compound; space group; method; volume per atom [Å^3/atom]; measured
CuMgAuO2; P4/mmm; DFT (r2SCAN); 12.3; -
ScPtGe2As5; P4/nmm; r2SCAN+rVV10; 19.6; -
CaLa3Mg5; P63/mmc; DFT (r2SCAN); 30.7; -
phosphoryl nitride (PON); P-6; DFT (r2SCAN); 15.4; -
BiIr2O7; Imm2; r2SCAN+rVV10; 13.0; -
In5C3; P21/c; DFT (r2SCAN); 20.7; -
potassium monoferrite (KFeO2); I-42d; r2SCAN+U; 15.8; KFeO2 (Pbca): volume = 15.55 Å³/atom (diffraction)
Fe2ZrS7; Pm; r2SCAN+rVV10; 15.8; -
trippkeite (copper(II) metaarsenite); -; r2SCAN+U+rVV10; 14.4; volume = 14.65 Å³/atom (diffraction)
Cs4CaI6; R-3c; DFT (r2SCAN); 52.1; -
tetragonal cupric ferrite; I41/amd; hybrid DFT (HSE06); 10.6; -
NaAgXeO2; P-1; DFT (r2SCAN); 25.0; -
Al2TiTe5; P-1; r2SCAN+rVV10; 32.1; -
BiScTe3; Fddd; r2SCAN+rVV10; 33.8; -
SrZnAl2S5; P21; DFT (r2SCAN); 22.6; -
tetragonal CsAuBr3 perovskite; I4/mmm; r2SCAN+rVV10; 33.2; -
KNaTiF6; P4/nmm; r2SCAN+rVV10; 15.5; -
W2Ge; P4/nmm; DFT (r2SCAN); 15.4; -
FeCr2O6; P42/mnm; r2SCAN+U; 9.7; -
Mg5Se3S2; Cmc21; DFT (r2SCAN); 24.8; -
PtAu2O5; Imma; DFT (r2SCAN); 14.6; -
K2ReCl2F4; I4/mmm; DFT (r2SCAN); 22.8; -
ZnPd2SiO5; P2221; DFT (r2SCAN); 12.3; -
cadmium germanium diarsenide (CdGeAs2); P-4m2; DFT (r2SCAN); 25.4; -
sodium cuprate(III) (NaCuO2); Fd-3m; hybrid DFT (HSE06); 9.9; NaCuO2 (C2/m): volume = 11.44 Å³/atom (diffraction)
Sb2F5; Pnnm; r2SCAN+rVV10; 15.8; -
Sr2Ga3Si4; I4/mmm; DFT (r2SCAN); 21.4; -
monoclinic tungsten(IV) oxide; -; DFT (r2SCAN); 11.1; volume = 11.09 Å³/atom (diffraction)
MoNi2Si2; P21/m; DFT (r2SCAN); 12.5; -
NiSc2SbO6; P-1; r2SCAN+U+rVV10; 12.5; -
Cu5Te2F; I-4c2; r2SCAN+rVV10; 17.0; -
Sc6Ge; C2/c; DFT (r2SCAN); 22.9; -